Compound	Space group	Case	lab value	Theory	Result
tetragonal Pb2SnTiO6	P4mm, #99	-	-	r2SCAN	calculated band gap 2.02 eV
trigonal Se	-	-1% biaxial strain parallel to (0001)	unstrained Se (P3221): volume 27.10 Å³/atom (diffraction)	r²SCAN+D3(BJ)	volume 26.2 Å³ per atom
SnPtS4	-	2D sheet, +3% uniaxial strain along the shortest lattice vector, other dimensions fixed	-	PBEsol	mean electron effective mass 0.53 electron masses
Al2PAs	R3m	+1% biaxial strain in the (0001) plane	-	r²SCAN+D3(BJ)	volume 21.8 Å³ per atom
β-PtO2	Pnnm	+2.4% biaxial strain in the (001) plane	-	PET-OMat-S (machine-learned potential)	lowest optical phonon at the zone centre (negative if imaginary) 162.2 cm⁻¹
tetragonal CsHg4As3	P4/mmm, #123	-	-	PBE	calculated band gap 0.00 eV
trigonal V3Co2NiSi3	P3m1, #156	-	-	PBEsol	net magnetic moment 0.00 μB per atom
tetragonal BaSrTi2O6	P4/mmm, #123	+0.75% uniaxial deformation along [001]	-	PBE	mean transverse strain -0.186 %
hexagonal BaTl2	P6_3/mmc, #194	+1% biaxial strain parallel to (0001)	-	PBEsol	energy relative to the unstrained cell 1.448 meV/atom; mean in-plane stress, positive in tension 0.813 GPa
rhombohedral CdPbSSe	R3m, #160	(0001) plane strained biaxially by +1.6%, remaining dimensions unchanged	-	HSE06	calculated band gap 1.08 eV
orthorhombic ZnGeO2	Cmc2_1, #36	-	-	LDA	calculated smallest direct gap 2.219 eV
NbTiCN	P3m1	-	-	r2SCAN	density of states within about 0.2 eV of the Fermi level 0.409 states/eV per atom; mean Fermi velocity 3.422 10⁵ m/s